Calculations on Mo_V in trirutile Ta2VO6 (1 in 4) with HSE06 (remark: not the ground state) yield a calculated widest gap near the Fermi level of 0.943 eV, a calculated gap between filled and empty levels of 0.943 eV, a net spin moment of the cell of 11 μB and a largest spin moment on one atom of 2.342 μB.
With r2SCAN+rVV10, we obtain for a neutral Cu interstitial in Y2MnSe4 (Fd-3m) (28-atom cell) (remark: doubtful: the moment doesn't fit the electron count, so bands are partly filled on this k-mesh) a calculated widest gap near the Fermi level of 0.981 eV and a calculated gap between filled and empty levels of 0.000 eV.
With ωB97X, we obtain for a neutral Sr vacancy (site 1 of 5) in Sr5Ca3Si4 (Pm) (24-atom cell) (remark: doubtful: the moment doesn't fit the electron count, so bands are partly filled on this k-mesh) a calculated widest gap near the Fermi level of 0.379 eV, a calculated gap between filled and empty levels of 0.000 eV, a net spin moment of the cell of 1.75 μB and a largest spin moment on one atom of 0.189 μB.
With DSH, we obtain for Rb2TeN2 (C2/c) a calculated widest gap near the Fermi level of 3.591 eV and a calculated gap between filled and empty levels of 3.591 eV.
With BEEF-vdW, we obtain for Na_Al in sodalite-type Ca4Al6O13 (1 in 12) a calculated widest gap near the Fermi level of 3.969 eV and a calculated gap between filled and empty levels of 0.035 eV.
In experiments on Ba2BiTaO6 (R-3), the band gap is 3.2 eV (film, 40 nm, optical absorption). Calculations on Cr_Ta in rhombohedral Ba2BiTaO6 (1 in 4) with WC (remark: doubtful) yield a calculated widest gap near the Fermi level of 0.710 eV.
Calculations on Si_P in FePO4 (C2) (1 in 4) with HSE06 yield a calculated widest gap near the Fermi level of 3.068 eV, a calculated gap between filled and empty levels of 0.473 eV, a net spin moment of the cell of 0.999 μB and a largest spin moment on one atom of 4.185 μB.
Calculations on Au substituting for Ni (6-fold site) in La2Ni2O5 (C2/c) (1 in 8) with HSE06 yield a calculated widest gap near the Fermi level of 1.700 eV, a calculated gap between filled and empty levels of 1.700 eV, a net spin moment of the cell of 5 μB and a largest spin moment on one atom of 1.710 μB.
Experimentally, ZnO2 (Pa-3) has a band gap of 4.6 eV (nanostructure, optical absorption). Calculations on Cu_Zn in ZnO2 (Pa-3) (1 in 16) with HSE06 (remark: doubtful) yield a calculated widest gap near the Fermi level of 2.534 eV.
Calculations on a neutral Te-on-S antisite (site 3 of 3) in In2Ga2S3Te (P3m1) (32-atom cell) with r2SCAN+D4 yield a calculated widest gap near the Fermi level of 0.905 eV and a calculated gap between filled and empty levels of 0.905 eV.
With HSE06, we obtain for V_Y^{0} in Sr2YAgSe4 (P2/m) (32-atom cell) (remark: doubtful: the moment doesn't fit the electron count, so bands are partly filled on this k-mesh) a calculated widest gap near the Fermi level of 1.632 eV, a calculated gap between filled and empty levels of 0.000 eV, a net spin moment of the cell of 2 μB and a largest spin moment on one atom of 0.197 μB.
Experiment gives SnO2 (tetragonal) a band gap of 3.6 eV (bulk value). Calculations on pyrite-type SnO2 with BEEF-vdW yield a calculated widest gap near the Fermi level of 1.042 eV and a calculated gap between filled and empty levels of 1.042 eV.
With PBEsol, we obtain for H_i^{0} in TiGeO4 (Cmmm) (24-atom cell) a calculated widest gap near the Fermi level of 1.569 eV and a calculated gap between filled and empty levels of 0.000 eV.
With HSE06, we obtain for a sheet of Sb3AsS6 a calculated widest gap near the Fermi level of 1.533 eV and a calculated gap between filled and empty levels of 1.533 eV.
With GW (G0W0@r2SCAN), we obtain for Ge_P (6-fold site) in CsRbAuP (Amm2) (1 in 8) a calculated widest gap near the Fermi level of 0.948 eV and a calculated gap between filled and empty levels of 0.948 eV.
Calculations on Li5AlS4 (P2_1/m) with PBEsol+D3 yield a calculated widest gap near the Fermi level of 3.548 eV and a calculated gap between filled and empty levels of 3.548 eV.
With LDA, we obtain for V_Br^{0} (next to 1 Br) in Cs2AuBr7 (I4/mmm) (30-atom cell) a calculated widest gap near the Fermi level of 0.807 eV and a calculated gap between filled and empty levels of 0.000 eV.
Calculations on Co substituting for Mn in Rb2MnSe2 (Ibam) (1 in 6) with r2SCAN+rVV10 (remark: not the ground state) yield a calculated widest gap near the Fermi level of 1.276 eV and a calculated gap between filled and empty levels of 1.276 eV.
When undoped MgSe (zinc blende, F-43m) is measured, the band gap is 4.05 eV (300 K). Calculations on Ir_Mg in B4 MgSe (2.78% Ir) with HSE06 yield a calculated widest gap near the Fermi level of 2.112 eV, a calculated gap between filled and empty levels of 2.112 eV, a net spin moment of the cell of 3 μB and a largest spin moment on one atom of 1.808 μB.
Calculations on O_i^{0} in ordered Si0.5Sn0.5 (Pmm2) (24-atom cell) with M11 yield a calculated widest gap near the Fermi level of 5.340 eV and a calculated gap between filled and empty levels of 5.340 eV.
With r2SCAN+rVV10, we obtain for CuZn2AlTe4 (I-42m) a calculated widest gap near the Fermi level of 1.692 eV and a calculated gap between filled and empty levels of 1.692 eV.
Calculations on La_Nb^{0} in La2NbO5 (I4/m) (32-atom cell) with HSE06 yield a calculated widest gap near the Fermi level of 2.649 eV and a calculated gap between filled and empty levels of 2.649 eV.
Calculations on Pb_Ga in Sr2ScGaO5 (Cm) (1 in 4) with r2SCAN yield a calculated widest gap near the Fermi level of 2.146 eV and a calculated gap between filled and empty levels of 0.556 eV.
With PBE0, we obtain for Sb substituting for Se in Y2CdSe4 (I41/amd) (1 in 16) (remark: doubtful) a calculated widest gap near the Fermi level of 0.921 eV, a calculated gap between filled and empty levels of 0.921 eV and a net spin moment of the cell of 1.001 μB.
With CAM-B3LYP, we obtain for a neutral O vacancy (site 4 of 9) in Y4Al2O9 (P21/c) (60-atom cell) a calculated widest gap near the Fermi level of 6.061 eV and a calculated gap between filled and empty levels of 6.061 eV.
With evGW0@r2SCAN, we obtain for C_i^{0} in TiSi2C3 (Cm) (48-atom cell) a calculated widest gap near the Fermi level of 1.756 eV and a calculated gap between filled and empty levels of 1.756 eV.
With HSE06, we obtain for Hg2Zn2SeTe3 (P-4m2) a calculated widest gap near the Fermi level of 0.651 eV and a calculated gap between filled and empty levels of 0.651 eV.
With HISS, we obtain for Ir_Ru in Ba2LaRuO6 (P-1) (1 in 4) (remark: not the ground state; doubtful) a calculated widest gap near the Fermi level of 2.140 eV.
With LDA, we obtain for S_Se in Sb2Se2Te (R-3m) (1 in 14) a calculated widest gap near the Fermi level of 0.384 eV and a calculated gap between filled and empty levels of 0.384 eV.
Calculations on In_Mg in MgCdZn4O6 (Pm) (1 in 4) with r2SCAN+D3(BJ)-ATM yield a calculated widest gap near the Fermi level of 0.815 eV and a calculated gap between filled and empty levels of 0.000 eV.
Calculations on Ga4Al3Sb7 (P1) with PBEsol yield a calculated widest gap near the Fermi level of 0.608 eV and a calculated gap between filled and empty levels of 0.608 eV.
When undoped WO3 (phase not stated) is measured, the band gap is 2.8 eV (indirect, approximate). With HSE06, we obtain for Ru_W in WO3 (Pbcn) (1 in 8) (remark: doubtful: the cell isn't fully relaxed) a calculated widest gap near the Fermi level of 1.528 eV, a calculated gap between filled and empty levels of 1.528 eV, a net spin moment of the cell of 2 μB and a largest spin moment on one atom of 0.884 μB.